Computed values

crystal; symmetry; case; method; remark; result; observed
V₃In₃N₈; P6̄, #174; under biaxial strain of -0.8% in the (0001) plane; PBE; -; "energy relative to the unstrained structure 1.233 meV/atom; average in-plane stress (tensile positive) -1.467 GPa"; -
In₃PdNi₂; Cmmm, #65; under biaxial strain of +2% in the (001) plane; LDA (VWN); -; theoretical band-gap energy 0.00 eV; -
ordered Sr₀.₅Ca₀.₅O; P6̄m2, #187; -; PBEsol; -; reciprocal of the direction-averaged inverse hole effective mass 0.774 m₀; -
HfTi3O8; Cmmm; -; HSEsol; -; theoretical band-gap energy 3.41 eV; -
MnP-type platinum monogermanide; Pnma, #62; uniaxially strained by +1% along [010]; PET-OMAD-S (machine-learned potential); -; "energy relative to the unstrained structure 0.376 meV/atom; uniaxial stress (+ tensile, − compressive) 0.791 GPa"; -
Nb₅TaN₆; Imm2, #44; -; SevenNet-0 (machine-learned potential); -; E_f -1.00 eV atom⁻¹; -
PdY₄Ge₈; Pmm2, #25; at a pressure of 5 GPa; PBEsol; -; volume 19.0 A^3/atom; -
rhodium monosilicide; P2₁/c, #14; -; PBEsol; doubtful: the average over energy may be far from the value at the Fermi level itself, and can even change the other way; density of electronic states g(E) within roughly 0.2 eV on either side of the Fermi level 0.092 states/eV per atom; -
Be3InPSb2; P-6m2; on the lattice of Be3InPAs2; PBE; -; density of electronic states g(E) within roughly 0.2 eV on either side of the Fermi level 0.230 states/eV per atom; -
cubic dimagnesium stannide; -; -; LDA; doubtful; density of electronic states g(E) within roughly 0.2 eV on either side of the Fermi level 0.073 states/eV per atom; -
niobium(IV) selenide; -; sheet; SCAN; -; vacuum work function 5.66 eV; -
tetragonal Ni₂BaAs₂; I4/mmm, #139; +2.25% equibiaxial strain in (001), other strain components zero; PBEsol; -; "mean nearest-neighbor separation 2.578 Å; shortest center-to-vertex distance in the Ba coordination polyhedron 3.473 Å; longest center-to-vertex distance in the Ba coordination polyhedron 3.583 Å"; -
praseodymium cuprate; I4/mmm, #139; -; PW91; -; "density of electronic states g(E) within roughly 0.2 eV on either side of the Fermi level 2.830 states/eV per atom; spin polarization near the Fermi level 97.60 %; maximum spin magnetic moment on a single atom 1.731 μ_B"; ordered moment 0.4 μB (for Cu, neutron diffraction)
NbSc; R3̄m, #166; -; PBE; -; "density of electronic states g(E) within roughly 0.2 eV on either side of the Fermi level 1.327 states/eV per atom; mean Fermi velocity ⟨vF⟩ 3.891 10⁵ m/s"; -
Ti2SiGe; Pmma; +1% biaxial strain in the (010) plane; r²SCAN; -; "longest center-to-vertex distance in the Ge coordination polyhedron 2.616 Å; strain component in the direction normal to (010) -1.092 %"; -
Al₂BiVO₆; R3, #146; -; LDA; -; E_f -2.50 eV atom⁻¹; -
HfZrTiSiO8; P2; -2% biaxial strain in the (100) plane; GLLB-SC; -; theoretical Eg^dir 4.911 eV; -
Nb₂CN; Imm2, #44; under biaxial strain of +1.5% in the (010) plane; LDA; -; theoretical band-gap energy 0.00 eV; -
w-boron nitride; -; -; PET-OMAD-S (machine-learned potential); without LO-TO splitting; highest-frequency Γ mode without LO–TO splitting 1130 1/cm; BN (hexagonal, AA' stacking, P63/mmc): highest zone-centre phonon 1366 cm⁻¹ (Raman spectroscopy)
ordered Hf₀.₇₅Zr₀.₂₅O₂; Cmmm, #65; -; PBEsol; -; theoretical band-gap energy 3.45 eV; -
Pb₆O; P3̄1c, #163; under biaxial strain of -3% in the (0001) plane; PBEsol; -; strain component in the direction normal to (0001) 4.184 %; -
SiGe; Pmma; -1.2% biaxial strain in the (100) plane; PBEsol; -; volume 21.1 A^3/atom; -
cubic perovskite caesium cadmium fluoride; Pm3̄m, #221; -; PET-MAD-S 1.6 (machine-learned potential); -; E_f -2.75 eV atom⁻¹; -
ordered WS₀.₅Se₁.₅; -; sheet, uniaxial ΔL/L0 = +3% along the in-plane direction orthogonal to a shortest lattice vector; r²SCAN; -; "energy relative to the unstrained structure 10.39 meV/atom; 2D uniaxial stress σ (positive in tension) 3.532 N/m"; -
Ga2AlSb3; P3m1; -; r2SCAN+D3(BJ); -; theoretical band-gap energy 0.77 eV; -
LiNO3; R-3c; -; PBEsol; -; "a-axis lattice constant 4.688 Å; lattice parameter c 14.89 Å; D_calc 2.424 g/cm³; mean nearest-neighbor separation 1.435 Å"; a = 4.692, c = 15.215 Å (single crystal, single-crystal X-ray diffraction), density 2.334 g/cm³ (specific gravity relative to water)
SnSiC2; R3m; -; PET-OMat-S (machine-learned potential); -; "Voigt–Reuss–Hill shear modulus 118.0 GPa; polycrystalline Young's modulus (Hill) 283.1 GPa; C11 323.5 GPa; C12 75.82 GPa; C13 57.74 GPa; C33 382.1 GPa"; -
Al₄NPAs₂; Cm, #8; -; GFN1-xTB (tight binding); without LO-TO splitting; highest-frequency Γ mode without LO–TO splitting 451 1/cm; -
rock-salt magnesium selenide; Fm3̄m, #225; -; PBE; -; "isotropic aggregate VS 3.185 km/s; θD from elastic constants 381.4 K"; -
Ga₈Y₃; Immm, #71; -; r²SCAN; -; E_f -0.63 eV atom⁻¹; -
NbTiSi₂; Pmm2, #25; -; PBEsol; -; volume 14.8 A^3/atom; -
ordered K₀.₅Na₀.₅I; R3̄m, #166; under biaxial strain of +1.5% in the (0001) plane; GW (G0W0 from PBE); -; theoretical Eg^dir 5.833 eV; -